compound, space group, system, experiment, functional, remark, result
Bi5InTa3, P6/mmm, -, -, r2SCAN, -, mass density 10.71 g/cc; mean nearest-neighbour (NN) spacing 3.067 Å; unit cell dimension a 5.821 Å; c 9.000 Å; average nearest-neighbor distance at the 10-coordinate Ta site 2.951 Å
YMn2Al2, I4/mmm, -, -, MACE-MPA-0 (machine-learned potential), not the ground state, atomic volume 18.3 Å3/atom
As4Li2Mg2Sr3, P-3m1, -, -, HSE06, -, me* 0.38 m_0
Al5TaTi4, P4/mmm, -, -, r2SCAN+rVV10, doubtful: it includes the strain energy of another functional's geometry, ΔHf -0.42 eV/atom
BaCu2O2, I4_1/amd, +3% uniaxial strain along [001], unstrained BaCu2O2 (I41/amd): volume = 16.48 Å³/atom (diffraction), HSE06, -, atomic volume 16.7 Å3/atom
Cu2F12Mg, P-4m2, at 0.5 GPa, -, r2SCAN+D3(BJ), -, unit cell dimension a 5.565 Å; c 6.037 Å; mass density 3.369 g/cc; mean nearest-neighbour (NN) spacing 1.807 Å; shortest Cu nearest-neighbour distance 1.739 Å; longest Cu–X distance (X = first-shell neighbor) 1.790 Å
KNaPRb, P6_3mc, -, -, rSCAN, -, ΔHf -0.35 eV/atom
CuS2Sc, R-3m, -, CuS2Sc (P3m1): smallest direct gap = 2.3 eV (optical absorption), PBEsol, -, calculated smallest direct gap 1.817 eV
trinickel tetraselenide (Ni3Se4), R-3m, -, -, LDA, -, mean density of states in a window of roughly ±0.2 eV centred on EF 0.451 states/eV per atom
C6H8N2, P21/c, at 1.5 GPa, -, rVV10, -, min. optical phonon freq. at Γ (imag. as negative) 78.93 1/cm
Mn2C, Pnnm, +1.6% uniaxial strain along [010], -, WC, -, atomic volume 9.5 Å3/atom
Cd8SeTe7, Pmm2, on the lattice of Hg8SeTe7, -, r2SCAN, -, mean nearest-neighbour (NN) spacing 2.805 Å; average nearest-neighbor distance at the 4-coordinate Cd site 2.829 Å
CoAuPd4Sn6, P-3m1, -, -, PBEsol, -, ΔHf -0.41 eV/atom
cobalt (Co), R-3m, -, "Co (P63/mmc): shear modulus = 76.5 GPa, Young's modulus = 207 GPa (298 K)", EAM (force field), -, arithmetic mean of the Voigt and Reuss shear moduli 64.60 GPa; Young's modulus (Voigt–Reuss–Hill average) 173.6 GPa; c11 267.5 GPa; c12 154.8 GPa; c13 119.4 GPa; c33 344.2 GPa
N4Sc2Ti3, P-3m1, -, -, SevenNet-0 (machine-learned potential), -, arithmetic mean of the Voigt and Reuss shear moduli 83.42 GPa; Young's modulus (Voigt–Reuss–Hill average) 210.7 GPa; c11 300.5 GPa; c12 106.9 GPa; c13 73.26 GPa; c33 240.3 GPa
double perovskite Ba2MoO6Zn, -, -, -, PBEsol, -, ΔHf -2.48 eV/atom
C6H3Cl3, C2/c, -1.6% biaxial strain in the (001) plane, -, HSE06+D3, -, atomic volume 15.0 Å3/atom
Ru2WZn, P4/mmm, -, -, WC, -, bulk elastic modulus 257 GPa
Fe7Ni3PdPt3, P4mm, on the lattice of Fe7Co3PdNi3, -, r2SCAN, doubtful: it relaxed to a cell whose proportions differ from the given one's by over 8%, bulk elastic modulus 287 GPa
C10H8Cl2AgI2N2, P-1, -, -, rVV10, "doubtful: a missing or small moment may come from starting with too little spin, or none", mean density of states in a window of roughly ±0.4 eV centred on EF 0.114 states/eV per atom
CdPbS4Sn2, Cmmm, -, -, PET-OMat-S (machine-learned potential), -, atomic volume 24.4 Å3/atom
Al2O7W2, C2/m, at 2.5 GPa, -, LDA+SOC, -, mean density of states in a window of roughly ±0.4 eV centred on EF 0.253 states/eV per atom
HgMg2Sc, I4/mmm, -, -, PET-OMat-S (machine-learned potential), -, c44 40.00 GPa; isotropic Poisson ratio (VRH) 0.292; isotropic aggregate VP 3.916 km/s; polycrystalline shear wave velocity 2.123 km/s; Debye temperature derived from elastic moduli 252.1 K
Zr4GaSiC2, P-6m2, +2.4% biaxial strain in the (10-10) plane, -, PET-OMat-S (machine-learned potential), -, atomic volume 17.2 Å3/atom